DFT (PBE) predicts that CO2 (space group P6222) has a volume of 8.3 Å³/atom. Measurements on CO2 (Pa-3) find a volume of 14.82 Å³/atom (150 K, diffraction).
r2SCAN meta-GGA gives Se4 Sn1 Zr1 (space group I-4) a volume of 32.9 Å³/atom.
TPSS gives Al1 In3 N4 (space group Cm) (biaxial ε∥ = +1.5%, (001) plane) a volume of 14.7 Å³/atom.
WC predicts that Al3 As2 P1 (space group Cm) has a volume of 22.1 Å³/atom.
PET-OMAD-S+D3(BJ) (machine-learned potential) gives In1 Te1 (space group R3m) (biaxial ε∥ = +2.4%, (0001) plane) a volume of 33.6 Å³/atom. In the lab, unstrained In1 Te1 (Fm-3m) shows a volume of 29.22 Å³/atom (diffraction).
DFT (PBEsol) predicts that BaAl2PbO6 (space group I-42m) has a volume of 11.2 Å³/atom.
DFT (PBEsol) predicts that N5 Nb4 Ta1 (space group Cm) (biaxial ε∥ = +3%, (001) plane) has a volume of 11.1 Å³/atom.
DFT (PBE) predicts that rutile TiO₂ (space group P4₂/mnm) (biaxial ε∥ = -1.2%, (100) plane) has a volume of 10.6 Å³/atom. Experiment gives unstrained TiO2 (P42/mnm) a volume of 10.41 Å³/atom (diffraction).
DFT (PBE) gives Cu6ZnBi (space group Pmm2) (-2% biaxial strain in the (010) plane) a volume of 14.5 Å³/atom.
r2SCAN meta-GGA predicts that Cs2 I6 Li1 Sb1 (space group Fm-3m) (biaxial ε∥ = +0.75%, (001) plane) has a volume of 43.7 Å³/atom.
GFN1-xTB (tight binding) gives Al1 As3 Ga1 In1 (space group P3m1) a volume of 23.9 Å³/atom.
PBE+U gives F18 Li6 Ti1 V2 (space group C2) a volume of 11.4 Å³/atom.
DFT (PBEsol) predicts that La2 Ni1 O6 Ti1 (space group Fm-3m) has a volume of 11.6 Å³/atom.
DFT-LDA gives Zr₂InC MAX phase a volume of 17.5 Å³/atom.
DFT-LDA predicts that Al1 La2 O6 Y1 (space group R-3) has a volume of 12.6 Å³/atom.
PBE+D3 predicts that 2H-GaSb ([11-20] axis strained uniaxially by +2.4%) has a volume of 30.0 Å³/atom.
DFT (PBE) predicts that Pb2GeSe3 (space group P3m1) (P3m1 order with 33% unlike pairs) has a volume of 27.6 Å³/atom.
DFT (PBE) predicts that In4GaAl2P7 (space group R3m) (at 0.5 GPa) has a volume of 24.2 Å³/atom.
DFT (PBEsol) predicts that Ca1 O2 Ru1 S1 (space group P4/mmm) has a volume of 14.6 Å³/atom.
PET-OMAD-S (machine-learned potential) predicts that O4 Ti1 W1 (space group Pnc2) ([100] axis strained uniaxially by -0.8%) has a volume of 10.7 Å³/atom.
r2SCAN meta-GGA predicts that Al1 Au1 (space group Pm-3m) has a volume of 16.1 Å³/atom.
PET-OMat-S (machine-learned potential) predicts that Cd3HgZn2S6 (space group Cm) (+2.4% uniaxial strain along [100]) has a volume of 24.4 Å³/atom.
revPBE predicts that B2 TaRu (space group Pm-3m) has a volume of 16.2 Å³/atom. Experiment gives TaRu (Pm-3m) a volume of 16.19 Å³/atom (diffraction).
revPBE gives InScN2 (space group P3m1) a volume of 15.5 Å³/atom.
r2SCAN meta-GGA predicts that alpha-Pd₃Mg has a volume of 15.2 Å³/atom.
PBE+D3(BJ) gives Nb2 S1 Se2 Te1 (space group P3m1) a volume of 21.7 Å³/atom.
SevenNet-0 (machine-learned potential) gives As1 Ga1 In1 N1 (space group R3m) a volume of 20.0 Å³/atom.
DFT (PBEsol) predicts that Ge1 Pt8 Si7 (space group Pm) ([001] axis strained uniaxially by -3%) has a volume of 14.9 Å³/atom.
DFT (PBEsol) predicts that Cd1 Fe1 O1 S1 (space group R3m) ([0001] axis strained uniaxially by -0.5%) has a volume of 13.9 Å³/atom.
r2SCAN meta-GGA predicts that Li1 Ni2 Sn1 (space group Fm-3m) (biaxial ε∥ = +1%, (110) plane) has a volume of 13.3 Å³/atom. Measurements on unstrained Li1 Ni2 Sn1 (Fm-3m) find a volume of 13.25 Å³/atom (diffraction).
vdW-DF-cx gives Ca2 O1 (space group R-3m) a volume of 20.9 Å³/atom.
DFT (PBE) predicts that InGaAlP3 (space group Imm2) (+3% biaxial strain in the (001) plane) has a volume of 23.3 Å³/atom.